According to PBE+U, CuNi5F12 (Cmmm, orthorhombic) has a magnetization M of 0.1 Bohr magnetons per atom.
According to PBE, rock-salt CaS has a ρ_calc of 2.565 g/cm3, a mean NN distance of 2.858 angstrom, a lattice constant a of 5.717 angstrom and a mean S-site bond distance (CN = 6) of 2.858 angstrom. Experimentally, it has a density of 2.61 g/cm³ and a = 5.683 Å (cubic).
According to WC, NbW (R-3m, rhombohedral) (remark: doubtful: it includes the strain energy of another functional's geometry) has a structural energy difference relative to the Cmme form of 466.7 meV per atom.
At the PBE level, CO2 (P6222) shows an atomic volume of 8 Å³/atom. Measurements on CO2 (Pa-3) find a volume of 14.82 Å³/atom (150 K, diffraction).
According to PET-OMAD-S+D3(BJ) (machine-learned potential), InGaSe2 (P3m1) has an atomic volume of 25 Å³/atom.
At the EAM (force field) level, Co5PdNi (Cm, monoclinic) (-1% equibiaxial strain in (001)) shows an atomic volume of 12 Å³/atom.
According to GFN1-xTB (tight binding), GeSi2N4 (Pm, monoclinic) (-2% equibiaxial strain in (001)) has a computed band gap of 4.0 eV.
At the Stillinger-Weber (force field) level, Cd5Se2Te3 (Cm) shows an atomic volume of 31 Å³/atom.
At the PBEsol level, CSi2 (P-3m1) shows a density of states N(E) averaged over approximately E_F ± 0.2 eV of 0.221 states/eV per atom.
According to PBEsol, AlGaN2 (P4/mmm, tetragonal) ([110] axis strained uniaxially by +1%) (remark: without LO-TO splitting) has a highest Γ-point phonon frequency of 645 cm⁻¹.
At the rigid-ion Morse (force field) level, ZrTiO4 (I-4m2, tetragonal) (+1% equibiaxial strain in (001)) shows a strain energy of 3.211 meV per atom and an average in-plane normal stress (+ tensile, − compressive) of 3.943 GPa.
At the PBE+D3(BJ) level, NbMoS4 (P-6m2) shows an E_f of -1.1 eV atom⁻¹.
According to vdW-DF2, Rb4GeS4 (P-43m, cubic) (-4.5% equibiaxial strain in (001)) (remark: doubtful) has an electron band mass of 0.45 m_e.
At the PBE+rVV10L level, gamma-Fe shows a density of states N(E) averaged over approximately E_F ± 0.2 eV of 1.469 states/eV per atom, a ⟨v_F⟩ of 3.801 10⁵ m/s, a spin polarisation near the Fermi level of 12.01 %, a Voigt–Reuss–Hill shear modulus of 147.1 GPa, an E_Hill of 359.9 GPa and a c11 of 348.4 GPa. In the lab, Fe (Fm-3m) shows a Young's modulus of 120 GPa (austenite (fcc), 1185 K, dynamic technique) and a C11 of 154 GPa (fcc, 1428 K). In the lab, Fe (α, Im-3m) shows a shear modulus of 82 GPa (293 K).
According to BLYP, TiNiAl2 (I4/mmm, tetragonal) ([001] axis strained uniaxially by +4.5%) has a magnetization M of 0.3 Bohr magnetons per atom.
At the PBEsol level, InGa2PSb2 (Imm2, orthorhombic) shows an atomic volume of 27 Å³/atom.